First-principles data

Task: estimate the Vashishta (force field) result for alpha-quartz SiO$_{2}$ in P3$_{1}$21, no. 152 (at 10 GPa).
Answer: lowest optical-branch frequency at the BZ center (negative for an imaginary mode) 144.6 cm^-1

Task: estimate the LDA (VWN) result for trigonal Zr$_{2}$Pt$_{3}$Se$_{10}$ in P-3m1, no. 164.
Answer: near-Fermi-level density of states (DOS, window half-width ≈ 0.4 eV) 0.214 states/eV per atom

Task: estimate the r²SCAN result for trigonal PbSi$_{5}$ in P3m1, no. 156.
Answer: ρ$_{calc}$ 4.206 g/cm³, average nearest-neighbor distance 2.395 angstrom, lattice parameter a 4.001 angstrom, cell parameter along the c axis 9.898 angstrom and ⟨d⟩ from the Pb site to its 4 NNs 2.583 angstrom

Q: What does PBEsol give for trigonal YScInN$_{3}$ in P3m1, no. 156 (+0.8% biaxial strain in the (10-10) plane)?
A: The V/N is 12.8 Å3/atom.

Q: What does SevenNet-0 (machine-learned potential) give for orthorhombic Fe$_{2}$CoPt in Pmmm, no. 47?
A: The V/N is 12.3 Å3/atom.

Q: What does LAK give for rhombohedral CaY$_{2}$CrO$_{6}$ in R-3, no. 148 (at 8 GPa)?
A: The near-Fermi-level density of states (DOS, window half-width ≈ 0.2 eV) is 0.501 states/eV per atom, the spin polarization near E$_{F}$ is 100 % and the maximum site-projected spin moment is 2.108 μB.

Task: estimate the PBE result for Mg4CBr4 in I4/mmm.
Answer: CBM effective mass 0.13 m0

Q: What does revPBE give for tetragonal ZrZn$_{2}$In in P4/mmm, no. 123?
A: The calculated band gap is 0.00 eV.

Q: What does PET-MAD-S 1.6 (machine-learned potential) give for monoclinic Cd$_{4}$SSe$_{2}$Te in Cm, no. 8 (-2% uniaxial strain along [010])?
A: The total energy per atom referenced to zero strain is 1.603 meV per atom and the axial stress under uniaxial loading (tensile positive) is -0.871 GPa.

Task: estimate the PET-OMat-S (machine-learned potential) result for monoclinic AgCuAl$_{3}$ in P2/m, no. 10 (+1% uniaxial strain along [100], other dimensions held).
Answer: total energy per atom referenced to zero strain 0.637 meV per atom and axial stress under uniaxial loading (tensile positive) 1.234 GPa

Q: What does PBE+D3(BJ) give for trigonal PtS$_{2}$ in P-3m1, no. 164 (+1.6% uniaxial strain along [1-100], other dimensions held)?
A: The total energy per atom referenced to zero strain is 3.016 meV per atom and the axial stress under uniaxial loading (tensile positive) is 3.581 GPa.

Task: estimate the PBEsol result for an ultrathin sheet of InSbTe$_{2}$Se (remark: doubtful).
Answer: electron affinity (EA) 5.12 eV

Task: estimate the PBEsol result for orthorhombic SrNiO$_{2}$ in Cmcm, no. 63 (spins alternating (100) planes).
Answer: ρ$_{calc}$ 5.411 g/cm³ and average nearest-neighbor distance 2.017 angstrom

Task: estimate the PBEsol result for rhombohedral Sn in R-3, no. 148.
Answer: V/N 30.0 Å3/atom
Experiment gives Sn (I41/amd) a volume of 27.05 Å³/atom (diffraction).

Q: What does LDA (VWN) give for KLaTi2O6 in Fm-3m (remark: doubtful)?
A: The hole effective mass (harmonic mean over directions) is 1.203 m0.

Q: What does r²SCAN+rVV10 give for hcp Al in P6$_{3}$/mmc, no. 194?
A: The near-Fermi-level density of states (DOS, window half-width ≈ 0.2 eV) is 0.380 states/eV per atom and the average electron speed at the Fermi level is 15.27 10⁵ m/s.

Task: estimate the PBE result for tetragonal Sr$_{2}$FeNbO$_{6}$ in P4/mmm, no. 123 (remark: not the ground state).
Answer: E$_{form}$ -2.51 eV atom⁻¹

Q: What does PBE give for Fe2GeSi in P-6m2?
A: The net spin moment is 0.57 Bohr magnetons per atom.
Experimentally, FeSi0.5Ge0.5 (alloy, cubic FeSi type, P213) has a saturation moment per atom of 0.1 μB (polycrystal, 5 K, spontaneous moment, SQUID magnetometry).

Q: What does PBEsol give for ZnCdSn2O6 in R3?
A: The lattice parameter a is 5.415 angstrom, the cell parameter along the c axis is 14.42 angstrom, the ρ$_{calc}$ is 6.956 g/cm³ and the average nearest-neighbor distance is 2.065 angstrom.

Task: estimate the PBEsol result for B20 MnSi (-2.4% biaxial strain in the (001) plane).
Answer: net spin moment 0.40 Bohr magnetons per atom
When unstrained MnSi (B20, P213) is measured, the saturation moment per atom is 0.2 μB (spontaneous moment per Mn; helimagnetic in zero field).

Task: estimate the GW (G0W0 from PBE) result for rock-salt BaTe in Fm-3m (+3.6% uniaxial strain along [001]).
Answer: calculated band gap 2.53 eV

Q: What does GFN1-xTB (tight binding) give for orthorhombic WMoSe$_{4}$ in Pmmn, no. 59 (+1% biaxial strain in the (010) plane)?
A: The V/N is 19.7 Å3/atom.

Q: What does PBE give for NaAgCl2 in R-3m?
A: The E − E(P3m1 ordering) is 1.569 meV per atom.

Q: What does PBEsol give for trigonal HgZnSTe in P3m1, no. 156?
A: The V/N is 26.6 Å3/atom.